Simulation summary

formula  space group  case  method  remark  result  experiment
ScRhSi2 (scandium rhodium silicide)  Pnma  (110)-oriented surface  r²SCAN  -  work function Φ 4.1 eV  -
Hf2Ge  I4/mcm  -  r²SCAN  -  theoretical density 12.39 g/cm3; E_hull (compound itself excluded from the hull) -55 meV atom⁻¹; cohesive energy E_c 6.25 eV/atom; Fermi-level density of states 0.37 per eV per atom  -
sulvanite-type Cu3VTe4  P-43m  temperature: 300, mass of: V, mass: 181.0  Boltzmann equation in the hybrid HSE06, with V's mass set to 181  -  direction-averaged lattice thermal conductivity κ_lat at 300 K from the HSE06 phonon BTE with one element's atomic mass altered 4.46 W/(m K); maximum directional κ_lat at T = 300 K from the phonon BTE with HSE06 force constants and an artificial mass for one element 4.46 W/(m K); smallest eigenvalue of κ_lat (HSE06, phonon BTE, T = 300 K, one element's mass altered) 4.46 W/(m K); HSE06 BTE anisotropy factor of κ_lat (max/min over directions) at T = 300 K with the mass of one atomic species changed 1.00; directionally averaged lattice thermal conductivity of the isotopically pure crystal at 300 K from the Boltzmann transport equation using HSE06, with an altered atomic mass for one element 4.50 W/(m K); phonon ⟨Γ/ω⟩ at 300 K (HSE06, BTE, modified mass for one element) 1.40 %  -
ordered ThGe0.5Si0.5  Pmc21  -  r²SCAN  -  energy width of the hyperbolic regime 0.00 eV; chroma C* 7; lightness in CIE L*a*b* colour space 79; CIELAB a* -2; colour coordinate b* 6; lowest of the three principal plasma energies 2.24 eV  -
Sb8Te9  R-3m  -  r²SCAN  -  theoretical density 6.13 g/cm3; E_hull (compound itself excluded from the hull) -2 meV atom⁻¹; cohesive energy E_c 2.51 eV/atom; Fermi-level density of states 0.01 per eV per atom  -
copper thiogallate  I-42d  temperature: 300  Boltzmann equation in PET-MAD, on a structure that the potential relaxed and DFT didn't  -  direction-averaged lattice thermal conductivity at 300 K from the phonon BTE with a machine-learning interatomic potential 7.61 W/(m K); lattice thermal conductivity along the most conductive direction at 300 K from the Boltzmann transport equation with a machine-learned potential 7.68 W/(m K); phonon thermal conductivity κ_ph in the direction where it is lowest, from the Boltzmann equation with an ML potential at 300 K 7.58 W/(m K); highest-to-lowest directional ratio of lattice thermal conductivity κ_l at 300 K obtained by solving the BTE with a machine learning potential (MLP) 1.01; isotropic average of κ_l at 300 K in the absence of isotopic disorder (MLFF-based Boltzmann transport calculation) 7.65 W/(m K); average phonon linewidth as a percentage of frequency at 300 K from a BTE calculation with a machine learning potential (MLP) 3.17 %  thermal conductivity = 9.3 W/(m K) (295 K)
La-Ir-Sn compound La3IrSn  Pnma  -  r2SCAN, for the best-conducting or the mean polarisation  above a zero of ε1 at 0.90 eV that is too damped to count  E_pl of the lowest plasmon mode (best-conducting or average polarization) 11.63 eV  -
face-centered cubic gold  -  -  r²SCAN  -  root-mean-square Fermi speed ⟨v_F²⟩^(1/2) 14.46 10⁵ m/s; plasma frequency along the a axis 9.15 eV; b-axis plasma energy ħω_p 9.15 eV; c-axis plasma frequency 9.15 eV  -
CuPt-ordered GaAlAs2  R3m  temperature: 300  Boltzmann equation in PET-MAD, on a structure that the potential relaxed and DFT didn't  -  direction-averaged lattice thermal conductivity at 300 K from the phonon BTE with a machine-learning interatomic potential 39.89 W/(m K); lattice thermal conductivity along the most conductive direction at 300 K from the Boltzmann transport equation with a machine-learned potential 42.25 W/(m K); phonon thermal conductivity κ_ph in the direction where it is lowest, from the Boltzmann equation with an ML potential at 300 K 35.17 W/(m K); highest-to-lowest directional ratio of lattice thermal conductivity κ_l at 300 K obtained by solving the BTE with a machine learning potential (MLP) 1.20; isotropic average of κ_l at 300 K in the absence of isotopic disorder (MLFF-based Boltzmann transport calculation) 40.58 W/(m K); average phonon linewidth as a percentage of frequency at 300 K from a BTE calculation with a machine learning potential (MLP) 0.36 %  Al0.5Ga0.5As (alloy, F-43m): thermal conductivity = 11 W/(m K) (alloy)
BiAl2Se4 (bismuth aluminum selenide)  P4/nnc  -  r2SCAN+rVV10, harmonic  -  lowest phonon frequency at cell-doubling wave vectors from r2SCAN (negative values denote imaginary modes) 24 cm-1; highest optical phonon frequency at the Gamma point calculated with r2SCAN without LO/TO splitting 449 cm-1; r2SCAN frequency of the lowest optical mode at Γ (negative values denote imaginary frequencies) 34 cm-1; ⟨ω_ph⟩ (r2SCAN) 181 cm-1; zero-point energy (r2SCAN) 33.7 meV atom⁻¹; ratio of the upper to the lower edge of the first phononic band gap (r2SCAN with van der Waals correction, 1 if gapless) 1.378  -
Mg-Hf-Ir compound MgHfIr2  Fm-3m  -  r²SCAN  -  formation energy from the elements -0.9 eV/atom  -
CsGdS4 (cesium gadolinium sulfide)  P4/nbm  -  r²SCAN  without scattering by spins  κ_ph,a (300 K, r2SCAN BTE) 3.14 W/(m K); phonon thermal conductivity along b at 300 K from r²SCAN Boltzmann transport calculations 3.14 W/(m K); κ_L,c(300 K) from DFT (r2SCAN) + phonon BTE 1.40 W/(m K); directionally averaged lattice thermal conductivity κ_l at 300 K for a monoisotopic composition (Peierls–Boltzmann equation, r2SCAN) 2.57 W/(m K); max. principal κ_L (300 K, BTE, r2SCAN) 3.14 W/(m K)  -
cubic strontium manganese trioxide  -  -  Boltzmann equation in r2SCAN+U  -  wave-like tunneling fraction of the lattice thermal conductivity at 300 K from the Boltzmann transport equation with r2SCAN+U 7.20 %; mean relative phonon linewidth at 300 K (BTE, r2SCAN+U) 3.65 %  -
CaIn10O16 (calcium indium oxide)  R3m  -  r²SCAN  -  κ_ph,a (300 K, r2SCAN BTE) 5.88 W/(m K); phonon thermal conductivity along b at 300 K from r²SCAN Boltzmann transport calculations 5.88 W/(m K); κ_L,c(300 K) from DFT (r2SCAN) + phonon BTE 5.32 W/(m K); thermal-conductivity-weighted median phonon mean free path at 300 K from r2SCAN BTE calculations 55.1 nm; directionally averaged lattice thermal conductivity κ_l at 300 K for a monoisotopic composition (Peierls–Boltzmann equation, r2SCAN) 5.70 W/(m K); Γ_4ph/Γ_total of heat-carrying phonons at 300 K (r2SCAN, BTE) 4.6 %  -
RhAsS  P213  -  r2SCAN+rVV10  -  theoretical density 7.18 g/cm3; E_hull (compound itself excluded from the hull) 7 meV atom⁻¹; cohesive energy E_c 4.75 eV/atom  RhAsS (pyrite-type derivative): density = 7.22 g/cm³ (298 K, X-ray density)
CaFe2O4-type NaTi2O4  -  -  r²SCAN  -  formation energy from the elements -3.0 eV/atom  -
Hf3AlO (hafnium aluminum oxide)  Cmcm  -  r²SCAN  -  theoretical density 11.66 g/cm3; E_hull (compound itself excluded from the hull) 54 meV atom⁻¹; cohesive energy E_c 6.41 eV/atom; Fermi-level density of states 0.47 per eV per atom  -
MgBeSi2As4  I-4  temperature: 900, bands: hse06, carriers: holes, doping: 19  AMSET without the carriers' screening of phonons (r2SCAN's bands fitted to HSE06's, without spin-orbit coupling)  -  hole mobility at 900 K (AMSET) 38 cm²/(V s); hole mobility μ_h at 900 K along the second-highest-mobility axis (AMSET) 37 cm²/(V s); relative contribution of polar optical phonons to hole scattering in the pure crystal at 900 K 80 %; polar optical phonon scattering rate of holes in the pure crystal at 900 K 62.4 per ps; AMSET-calculated mobility at 900 K for a hole concentration of 10¹⁹ cm⁻³ 27 cm²/(V s); σ (p = 10¹⁹ cm⁻³, 900 K, AMSET) 43 S/cm  -
Hf3Ge2 (hafnium germanide)  P4/mbm  -  linear response in r2SCAN  -  λ 0.48  -
magnesium tin nitride  Pna21  -  r²SCAN  -  theoretical density 5.10 g/cm3; E_hull (compound itself excluded from the hull) -111 meV atom⁻¹; cohesive energy E_c 4.14 eV/atom  -
magnesium carbodiimide  R-3m  -  G0W0 from r2SCAN  -  calculated G0W0+SOC direct band gap 7.18 eV; calculated E_g,dir − E_g (G0W0+SOC) 0.42 eV  -
Hf-Pd-Cu-In compound HfPdCuIn  F-43m  -  r2SCAN+rVV10  -  intermediate-to-maximum principal plasma frequency ratio 1; flat-surface solar absorptance 49 %; light transmittance τ_v of a layer of thickness 200 nm under daylight illumination 0.00 %; plasmonic FOM (−Re ε/Im ε) at 555 nm 0.00; reflectance (555 nm) 43 %; reflectance contrast between polarisations at 555 nm 0 points  -
In2AlN3  Cmc21  gap: G0W0, wavelength: 589, thickness: 500  r2SCAN with independent particles and G0W0's gap, where absorption reaches 1 per μm  -  absorption onset (α = 1 μm⁻¹) 2.28 eV  -
LiGe3SbTe5  R3m  -  HSE06  -  calculated electronic band gap 1.0 eV  -
MnTaO4 (manganese tantalum oxide)  P-1  -  r2SCAN+U  -  calculated direct band gap 1.36 eV  -
spinel magnesium thioindate  -  -  r²SCAN  -  shear elastic modulus 28 GPa; Young's modulus E 73 GPa  -
Na3Co2AlO6 (sodium cobalt aluminum oxide)  P-3m1  -  r2SCAN+U, of the electrons alone, at long wavelengths  -  n_max − n_min 0.437; refractive index (RI) 2.039  -
Mg3Se2S  P-3m1  temperature: 300, mass of: S, mass: 79.0  Boltzmann equation in the hybrid HSE06, with S's mass set to 79  -  wave-like tunneling fraction of κ_L at 300 K from the HSE06 Boltzmann transport equation with one element's atomic mass altered 4.78 %; HSE06-BTE ratio of four-phonon to total scattering for heat-conducting modes at T = 300 K, with the mass of one atomic species altered 12.3 %; phonon mean free path at 50% cumulative lattice thermal conductivity at 300 K (BTE, HSE06, one element's mass changed) 19.1 nm; a-axis lattice thermal conductivity at 300 K (BTE, HSE06, atomic mass of one element modified) 5.27 W/(m K); lattice thermal conductivity along the b axis at 300 K from the Boltzmann transport equation in HSE06 with the atomic mass of one element changed 5.27 W/(m K); c-axis lattice thermal conductivity κ_l at T = 300 K from Boltzmann transport with the HSE06 hybrid functional and a modified mass for one element 6.18 W/(m K)  -
HgBeTe2 (mercury beryllium telluride)  I-42d  (102)-oriented surface  r2SCAN+rVV10  -  E_surf 0.4 J m-2  -
Rh4Zn3Ge  P4/mmm  -  r²SCAN  -  V/N 13 Å³/atom  -
gadolinium orthoaluminate perovskite  Pnma  -  Boltzmann equation in the hybrid HSE06  without scattering by spins  κ_L,max/κ_L,min at 300 K (HSE06, BTE) 1.28; phonon thermal conductivity κ_ph at 300 K in the direction of poorest heat conduction, calculated with HSE06 8.58 W/(m K); HSE06-BTE ⟨κ_l⟩ at 300 K 9.95 W/(m K)  -
Pt7InGe2 (platinum indium germanide)  I4/mmm  -  r²SCAN  -  shear elastic modulus 57 GPa; Young's modulus E 158 GPa  -